{"formula": "NbN", "sg": "Fm-3m", "xc": "CHGNet 0.3.0 (machine-learned potential)", "elastic stiffness constant C11 [GPa]": 279.1, "elastic stiffness constant C12 [GPa]": 207.3, "elastic stiffness constant C44 [GPa]": -1.57, "expt.": "C11 = 608 GPa (295 K, neutron scattering), C12 = 134 GPa (295 K, neutron scattering), C44 = 117 GPa (295 K, neutron scattering)"}
{"formula": "NiCuAl", "sg": "I-4m2", "xc": "MACE-MPA-0 (machine-learned potential)", "elastic stiffness constant C11 [GPa]": 113.3, "elastic stiffness constant C12 [GPa]": 92.93, "elastic stiffness constant C13 [GPa]": 102.7, "elastic stiffness constant C33 [GPa]": 106.8, "elastic stiffness constant C44 [GPa]": 1.75}
{"formula": "HfCrNbN3", "sg": "I4mm", "xc": "PET-OMat-S (machine-learned potential)", "elastic stiffness constant C11 [GPa]": 403.8, "elastic stiffness constant C12 [GPa]": 185.7, "elastic stiffness constant C13 [GPa]": 139.2, "elastic stiffness constant C33 [GPa]": 374.2, "elastic stiffness constant C44 [GPa]": -339.8}
{"formula": "rock-salt stannous telluride", "xc": "GGA-PBE", "elastic stiffness constant C11 [GPa]": 119.0, "expt.": "C11 = 109.3 GPa (cubic, 293 K)"}
{"formula": "PdRu2Si3", "sg": "P4mm", "xc": "SevenNet-l3i5 (machine-learned potential)", "elastic stiffness constant C11 [GPa]": 174.7, "elastic stiffness constant C12 [GPa]": 198.7, "elastic stiffness constant C13 [GPa]": 37.27, "elastic stiffness constant C33 [GPa]": 185.0, "elastic stiffness constant C44 [GPa]": 68.00}
{"formula": "SnTa2CGe2", "sg": "I-4m2", "xc": "PET-OMat-S (machine-learned potential)", "elastic stiffness constant C11 [GPa]": 88.03, "elastic stiffness constant C12 [GPa]": 106.1, "elastic stiffness constant C13 [GPa]": 92.54, "elastic stiffness constant C33 [GPa]": 108.5, "elastic stiffness constant C44 [GPa]": 27.23}
{"formula": "LiHgB2C2", "sg": "P-3m1", "xc": "PET-OMat-S (machine-learned potential)", "elastic stiffness constant C11 [GPa]": 476.6, "elastic stiffness constant C12 [GPa]": 153.8, "elastic stiffness constant C13 [GPa]": -19.04, "elastic stiffness constant C33 [GPa]": 132.6, "elastic stiffness constant C44 [GPa]": -3.10}
{"formula": "LaPd3B", "sg": "Pm-3m", "case": "at 4 GPa", "xc": "PET-OMat-S (machine-learned potential)", "elastic stiffness constant C11 [GPa]": 214.7, "elastic stiffness constant C12 [GPa]": 105.9, "elastic stiffness constant C44 [GPa]": -6.63}